* MnGaGe in P4/nmm, (100) surface, 5.9 Å film: DFT-r2SCAN net magnetization 1.12 Bohr magnetons per atom
* In2GaAlSb4(010) slab in No. 8, 9.1-Å-thick slab: DFT-r2SCAN mean distance to the closest neighbouring atom 2.700 angstrom, film thickness t from the outermost nuclear positions 7.461 angstrom, minimum distance between any two atoms 2.637 angstrom
* hexagonal LaCl3(10-10) slab, 13.2-Å-thick slab: DFT-PBE mean distance to the closest neighbouring atom 2.936 angstrom, film thickness t from the outermost nuclear positions 12.00 angstrom, minimum distance between any two atoms 2.878 angstrom
* TaW2Mo2 in No. 12: DFT-PBEsol heat of formation -0.07 eV/atom
* SnBiSbTe4 in No. 160, atomically thin sheet, 2-layer stack: DFT-PBE (remark: doubtful) ionization energy 4.76 eV
* Al2B3P5 in No. 8, Hg replacing B (HgB) (site 3 of 3), on 1 of 9 sublattice sites: SevenNet-l3i5+D3(BJ) (machine-learned potential) energy of substitution 1.57 eV
* CaF2, (111)-oriented film, about 9 Å thick, with chlorine in place of the outermost fluorine: DFT-r2SCAN CBM depth below vacuum 2.86 eV
* CoNiAl2(001) slab in No. 4, 4.6-Å-thick slab: DFT-PBEsol average DOS within approximately ±0.2 eV of the Fermi level 0.908 states/eV per atom
* Mo4Se3Te5 in No. 6, Ta replacing Mo (TaMo) (site 3 of 4), on 1 of 8 sublattice sites: DFT-PBE average DOS within approximately ±0.4 eV of the Fermi level 0.398 states/eV per atom
* In in I4/mmm, (001) surface, 9.0 Å film: DFT (LDA) WF 4.22 eV; vs lab value: In (tetragonal, I4/mmm): work function 4.12 eV
* orthorhombic PdS2, atomically thin sheet, number of layers: 1: rVV10 CBM depth below vacuum 4.54 eV
* ScTaPt2Ga2 in No. 26, neutral Ga on the Sc site (GaSc), 24-site supercell, all Δμ = 0 relative to the elemental phases: DFT-PBEsol defect formation enthalpy ΔHf 2.46 eV
* Ga2TeSe in No. 186, neutral Te on the Se site (TeSe), 72 atoms per supercell: r2SCAN+D3(BJ) calculated maximum bandgap in the neighbourhood of the Fermi energy 0.909 eV, calculated E_gap (HOMO-LUMO) 0.909 eV; vs lab value: GaTe0.5Se0.5 (alloy, monoclinic, C2/m): band gap 1.8 eV (nanostructure, photoluminescence)
* pyrite-type SiP2 in Pa-3, (001) surface, 5.7 Å film: DFT-PBEsol surface energy per unit area 0.65 J/m²
* TiNbN2 in I41/amd, (001) surface, 8.6 Å film: optB86b-vdW (remark: doubtful: it includes the strain energy of another functional's geometry) surface energy per unit area 1.67 J/m²
* TiCo2Al in No. 123: MACE-MPA-0 (machine-learned potential) volume 12.5 A^3/atom